Experimentally, DyCoSn (Pnma) has a volume of 20.26 Å³/atom (diffraction).
Task: estimate the r²SCAN result for DyCoSn (Pnma).
Answer: volume per atom 21 Å³/atom

Task: estimate the HSEsol result for Ba2GeP2 (P21/c).
Answer: volume per atom 29 Å³/atom

Q: What does r²SCAN+rVV10 give for LaN4PZn2 (I-42m)?
A: The volume per atom is 12 Å³/atom.

Task: estimate the r²SCAN result for O8Ru3Ti (Immm).
Answer: volume per atom 11 Å³/atom

Task: estimate the r²SCAN result for Co2CuNi4 (R-3m).
Answer: volume per atom 11 Å³/atom

Task: estimate the r²SCAN result for Pt3Au (Pm-3m).
Answer: volume per atom 16 Å³/atom

Q: What does r²SCAN give for YZrFe4 (F-43m)?
A: The volume per atom is 16 Å³/atom.

Q: What does r²SCAN give for LaScSi (I4/mmm)?
A: The volume per atom is 26 Å³/atom.

Task: estimate the r²SCAN+U result for LaMnO6SbSr (Pc).
Answer: volume per atom 13 Å³/atom

Task: estimate the r²SCAN+rVV10 result for InGa3O6 (P-1).
Answer: volume per atom 11 Å³/atom

Q: What does r²SCAN give for BiCe2N (P4/nmm)?
A: The volume per atom is 26 Å³/atom.

Q: What does r²SCAN give for Cu2MoO5 (C2/m)?
A: The volume per atom is 13 Å³/atom.

Task: estimate the r²SCAN result for HfNZr2 (P63/mmc).
Answer: volume per atom 18 Å³/atom

Q: What does HSE give for O4Sn3Sr (P-62c)?
A: The volume per atom is 18 Å³/atom.

Task: estimate the r²SCAN result for MoRu2 (C2/m).
Answer: volume per atom 14 Å³/atom

As measured, YbBr2 (Pnnm) has a volume of 33.46 Å³/atom (diffraction).
Q: What does r²SCAN give for ytterbium dibromide (YbBr2) (Pnnm)?
A: The volume per atom is 33 Å³/atom.